Calculated properties

[GGA-PBE] NiAuSn8 (space group C222, no. 21), uniaxially strained by -2.25% along [010], zero transverse strain: density of states within about 0.2 eV of the Fermi level = 0.360 states/eV per atom
[GGA-PBEsol] Na4IrO4 (space group I4/m), at 15 GPa: lowest optical phonon at the zone centre (negative if imaginary) = 156.2 cm⁻¹
[PBE+D3(BJ)] ZrWAg2S4 (space group P3m1, no. 156), at a pressure of 1.5 GPa: lattice constant a = 3.277 Å, lattice constant c = 15.36 Å, density = 7.198 g/cm³, mean distance to the nearest neighbour = 2.454 Å, shortest distance from W to its first shell of neighbours = 2.421 Å, longest distance from W to its first shell of neighbours = 2.463 Å
[HSE06 hybrid DFT] Sr2RuNbO6 (space group I4/m, no. 87): calculated band gap = 0.00 eV
[PET-OMat-S (machine-learned potential)] Ba2LaRuSe6 (space group R-3, no. 148), at a pressure of 1.5 GPa: volume = 28.9 Å³ per atom
[GGA-PBEsol] BaRuO2Se (space group P4/mmm, no. 123), at a pressure of 15 GPa (remark: doubtful): net moment = 0.27 μB per atom
[PET-OMat-S (machine-learned potential)] FeCoNi (space group I4mm, no. 107): shear modulus (Hill average) = 56.01 GPa, Young's modulus (Hill average) = 151.4 GPa, elastic constant C11 = 315.8 GPa, elastic constant C12 = 65.21 GPa, elastic constant C13 = 130.5 GPa, elastic constant C33 = 244.4 GPa [experiment: FeCoNi (alloy, Fm-3m): Young's modulus = 174 GPa (isotropic average from single-crystal sound velocities); FeCoNi (Fm-3m): shear modulus = 60 GPa (polycrystal)]
[GFN1-xTB (tight binding)] Sn7Ge3Si2 (space group P3m1, no. 156), -0.8% [1-100] uniaxial strain: volume = 29.1 Å³ per atom